Calculated properties

When GaSbSe3 (R3m) (at 8 GPa) is calculated with PBEsol, the DOS near EF (about ±0.2 eV) is 0.499 states/eV per atom.

When Ru2Rh (C2/c) (-2.4% uniaxial strain along [001]) is calculated with LDA, the cell volume per atom is 13.0 Å3/atom.

When Ge3N8Si2Sn (Imm2, No. 44) (+2% biaxial strain parallel to (001), zero out-of-plane strain) is calculated with PBEsol, the strain energy per atom is 11.97 meV atom⁻¹ and the mean in-plane stress σ∥ (positive = tensile) is 9.952 GPa.

We ran LAK on Li2Bi2Se3S (Imm2) and found that its direction-averaged hole mass mh (harmonic mean) is 0.129 m_0.

When Ba2HfP4Zr (P4mm, No. 99) is calculated with PBEsol, the ΔHf is -1.11 eV atom⁻¹.

We ran PET-OMAD-S+D3(BJ) (machine-learned potential) on AsK3 (P63/mmc, No. 194) (lattice parameters set to K3P values) and found that its elastic stiffness constant C44 is 6.69 GPa, its Poisson's ratio (Hill) is 0.283, its longitudinal acoustic velocity (polycrystalline average) is 3.659 km/s, its speed of sound (shear waves, polycrystal) is 2.011 km/s and its Debye temperature derived from elastic moduli is 211.3 K.

Measurements on KF (Fm-3m) find a band gap of 10.8 eV. When KF (Fm-3m) is calculated with PBEsol, the calculated minimum vertical band gap is 6.108 eV.

When Ga4Se3Te (P3m1, No. 156) (+1% uniaxial deformation along [0001], cell otherwise fixed) is calculated with PBE+D3(BJ), the average nearest-neighbor distance ⟨dNN⟩ is 2.489 Å, the distance from gallium to the closest atom in its first coordination shell is 2.440 Å and the longest Ga bond length in the first coordination shell is 2.622 Å.

When CoRu (Pm, No. 6) (+1.5% biaxial strain parallel to (001), zero out-of-plane strain) is calculated with LDA, the DOS near EF (about ±0.2 eV) is 1.440 states/eV per atom, the near-EF spin polarization is -6.67 % and the highest spin magnetic moment among all atomic sites is 1.292 Bohr magnetons.

When Al2O6SrZr (R32, No. 155) is calculated with PBEsol, the calculated minimum vertical band gap is 3.421 eV.

Experimentally, Mg2Pb (Fm-3m) has a Poisson's ratio of 0.21 and a Debye temperature of 275 K (from elastic constants, from measured elastic constants). We ran PET-MAD-S 1.6 (machine-learned potential) on Mg2Pb (P-3m1, No. 164) and found that its elastic stiffness constant C44 is 13.02 GPa, its Poisson's ratio (Hill) is 0.323, its longitudinal acoustic velocity (polycrystalline average) is 3.232 km/s, its speed of sound (shear waves, polycrystal) is 1.652 km/s and its Debye temperature derived from elastic moduli is 188.3 K.

When Al4As2PSb (Pm, No. 6) (biaxially strained by -3% in the (001) plane) is calculated with GFN1-xTB (tight binding) (remark: without LO-TO splitting), the highest optical phonon frequency at Γ is 445 cm⁻¹.

We ran AM05 on Co3NiSi4 (R3, No. 146) and found that its DOS near EF (about ±0.2 eV) is 0.392 states/eV per atom.

When Al2AsP (P-4m2, No. 115) is calculated with PET-OMAD-S+D3(BJ) (machine-learned potential), the bulk modulus B is 80 GPa.

We ran rev-vdW-DF2 on NbS8W3 (Cm, No. 8) and found that its DOS near EF (about ±0.4 eV) is 0.319 states/eV per atom.

We ran LAK on Ti2IrPdSi4 (Pm) and found that its DOS near EF (about ±0.2 eV) is 0.466 states/eV per atom.

We ran r2SCAN on BiNaO6Sn2 (P4mm, No. 99) (remark: doubtful) and found that its direction-averaged hole mass mh (harmonic mean) is 1.866 m_0.

When Mg3O4Zn (I4/mmm, No. 139) is calculated with PBE+D3(BJ), the cell volume per atom is 14.7 Å3/atom.

We ran GFN1-xTB (tight binding) on zinc-blende GeSi and found that its shear modulus (VRH average) is 39.34 GPa, its E_Hill is 100.7 GPa and its total energy with respect to the Pmm2 structure is 6.76 meV atom⁻¹.

We ran r2SCAN on Na2O3Pt (Fddd, No. 70) and found that its calculated energy gap is 1.76 eV.

We ran PBEsol on NaLiSe (P4/nmm) (remark: without LO-TO splitting) and found that its highest optical phonon frequency at Γ is 370 cm⁻¹.

When KLaTi2O6 (Pmm2) (on the lattice of KLaHf2O6) is calculated with PBEsol, the average nearest-neighbor distance ⟨dNN⟩ is 2.072 Å and the average Ti-site bond length (6 nearest neighbors) is 2.062 Å.

We ran PBE on HfTiO4 (C2/m) (+2% biaxial strain in the (010) plane) and found that its strain energy per atom is 10.08 meV atom⁻¹ and its mean in-plane stress σ∥ (positive = tensile) is 5.882 GPa.

Measurements on Gd2Ge2Mg (P4/mbm) find a volume of 22.77 Å³/atom (diffraction). We ran SevenNet-0 (machine-learned potential) on Gd2Ge2Mg (P4/mbm, No. 127) and found that its cell volume per atom is 23.2 Å3/atom.